[DFT (r2SCAN)] Ir3OsY2(21-31) in R-3m, rhombohedral: work function φ = 3.56 eV
[DFT (r2SCAN)] Nb3Ti13N16 in Pm-3m, cubic, neutral vacancy on the nitrogen sublattice: vacancy-induced Δμ_tot = 0.00 μ_B
[DFT (r2SCAN)] Pt3CuAg2 in P-3m1: heat of formation = -0.11 eV per atom
[hybrid DFT (HSE06)] GdCsO2 in P63/mmc, hexagonal: computed minimum direct energy gap = 4.21 eV, bandgap calculated with spin–orbit coupling (SOC) = 4.18 eV
[DFT (r2SCAN)] Au2RuReNb2(001) in Pmma, orthorhombic: H2O adsorption energy ΔE_ads in the molecular state from r2SCAN = -0.24 eV
[DFT (r2SCAN)] Hf6BaN8 in P-31m, trigonal: computed Eg = 0.79 eV
[the study of a defect (r²SCAN, against HSE06's band edges)] ScBiO3 in Pnma, orthorhombic, interstitial sodium atom: defect formation energy for a midgap Fermi level, minimized over the allowed atomic chemical potentials = 1.83 eV, formation energy of interstitial Na at mid-gap, referenced to elemental Na = 0.08 eV
[r²SCAN+U] Sn2CoNiO6 in R-3, rhombohedral: elastic shear modulus = 74 GPa, Young modulus = 195 GPa
[DFT (r2SCAN)] RuZrB(11-21) in P-62m, hexagonal: surface formation energy = 2.70 J/m^2
[DFT-PBEsol] MgB2C2 in P-31m, trigonal: incompressibility = 156 GPa
[DFT (r2SCAN)] Pt3Y4Ca in I4/mcm, tetragonal, interstitial hydrogen atom: H–host binding energy for a single guest atom = 0.98 eV, relaxation volume of one H interstitial = -0.2 Å³, total magnetic moment of the cell with one extra H atom relative to the pristine cell = 0.00 μ_B
[hybrid DFT (HSE06)] ThOS in P213, cubic: computed minimum direct energy gap = 4.75 eV, bandgap calculated with spin–orbit coupling (SOC) = 4.34 eV; vs expt.: ThOS (P4/nmm): band gap = 2.22 eV (single crystal, single-crystal optical absorption), optical gap = 2.22 eV (at an unstated temperature, by optical absorption, on a single crystal)
[r²SCAN+rVV10] In2Se5 in C2, monoclinic: crystal density = 5.26 g cm⁻³, cohesive energy of the solid = 3.13 eV per atom
[HSE06+D3] ScGeSe3 in R-3, neutral Se vacancy: vacancy-induced Δμ_tot = 0.00 μ_B
[r²SCAN+rVV10] BiNa7S2(101) in I41md, tetragonal, alternate slab termination (remark: may be polar): surface formation energy = 0.43 J/m^2
[r²SCAN+rVV10] AlBa3As3 in Cmce, orthorhombic: elastic shear modulus = 20 GPa, Young modulus = 52 GPa
[the study of a defect (r²SCAN+rVV10, against HSE06's band edges)] GaOBr in Pca21, orthorhombic, nitrogen substitutional on oxygen: defect formation energy for a midgap Fermi level, minimized over the allowed atomic chemical potentials = 1.33 eV
[DFT (r2SCAN)] ZrTiN2 in P63/mmc, (10-13) surface: work function φ = 3.16 eV
[hybrid DFT (HSE06)] GaBe2HgCuTe5 in C2, monoclinic: computed minimum direct energy gap = 1.51 eV, bandgap calculated with spin–orbit coupling (SOC) = 1.30 eV
[DFT (r2SCAN)] Bi3Pd in R-3m, rhombohedral: incompressibility = 29 GPa
[DFT (r2SCAN)] Y31Ca15NaGeO64 in R3m, rhombohedral: heat of formation = -3.56 eV per atom
[DFT (r2SCAN)] WZn3N4(010) in Pmn21, orthorhombic (remark: on (010), nearest to N and Zn): kinetic barrier to dissociative adsorption of H2 gas with the r2SCAN meta-GGA = 0.3 eV, dissociation barrier of adsorbed H2 (r2SCAN) = 0.41 eV, transition-state (TS) energy for H2 splitting at the r2SCAN level = 0.30 eV
[DFT (r2SCAN)] Pd2Ba3(11-20) in R-3, rhombohedral: surface formation energy = 0.42 J/m^2
[HSEsol] stannite Cu2ZnSiTe4 in I-42m: computed minimum direct energy gap = 1.18 eV, crystal density = 5.84 g cm⁻³, energy above the convex hull of competing phases = -8 meV/atom; vs expt.: band gap = 1.47 eV (tetragonal), density = 5.77 g/cm³ (stannite, 300 K, X-ray)